Q: What does rSCAN give for HgZnSeTe (R3m)?
A: The volume is 28.9 Å³ per atom.

Q: What does WC give for NaCuS (P4/nmm)?
A: The electron effective mass m* is 0.11 m₀.

Q: What does HSE06@PBE give for RbNbWO6 (Imma)?
A: The calculated smallest valence-to-conduction band gap at the same k-point is 4.666 eV.

Q: What does GGA-PBEsol give for w-BN (P63mc) (+1% uniaxial strain along [0001]) (remark: without LO-TO splitting)?
A: The highest optical phonon frequency at Γ is 1109 cm^-1.
When unstrained BN (hexagonal, AA' stacking, P63/mmc) is measured, the highest zone-centre phonon is 1366 cm⁻¹ (Raman spectroscopy).

Q: What does PBE+U give for K2NiF4 (I4/mmm)?
A: The calculated bandgap energy is 5.34 eV.

Q: What does DFT-LDA give for double perovskite Sr2ZnWO6 (P2_1/c) (-2% biaxial strain in the (001) plane)?
A: The d_max from O to its first coordination shell is 2.125 Å and the perpendicular strain ε_⊥ along the (001) normal is 2.519 %.

Task: estimate the GGA-PBEsol result for κ-Co3AlC (Pm-3m).
Answer: volume 10.1 Å³ per atom

Task: estimate the r²SCAN result for MgZnSiO4 (C2/m) (-1% uniaxial strain along [010]).
Answer: volume 10.5 Å³ per atom

Task: estimate the r²SCAN result for H2ZrMoO6 (R-3).
Answer: electron effective mass m* 0.68 m₀

Task: estimate the GW (G0W0 from PBEsol) result for ε-FeSi (P213) (remark: doubtful: the step to a band edge, which was taken from another method's bands, may not hold here).
Answer: calculated smallest valence-to-conduction band gap at the same k-point 0.187 eV
Measurements on it find a smallest direct gap of 0.08 eV (single crystal, 4.2 K, infrared reflectivity and THz spectroscopy).

Task: estimate the optB88-vdW result for a sheet of Sb2S3 (-1.5% biaxial strain in its plane).
Answer: hole effective mass (harmonic mean over directions) 1.441 m₀

Q: What does SevenNet-l3i5 (machine-learned potential) give for ordered Ta0.5Nb0.5P (Imm2) (+0.8% biaxial strain in the (001) plane) (remark: without LO-TO splitting)?
A: The highest optical phonon frequency at Γ is 323 cm^-1.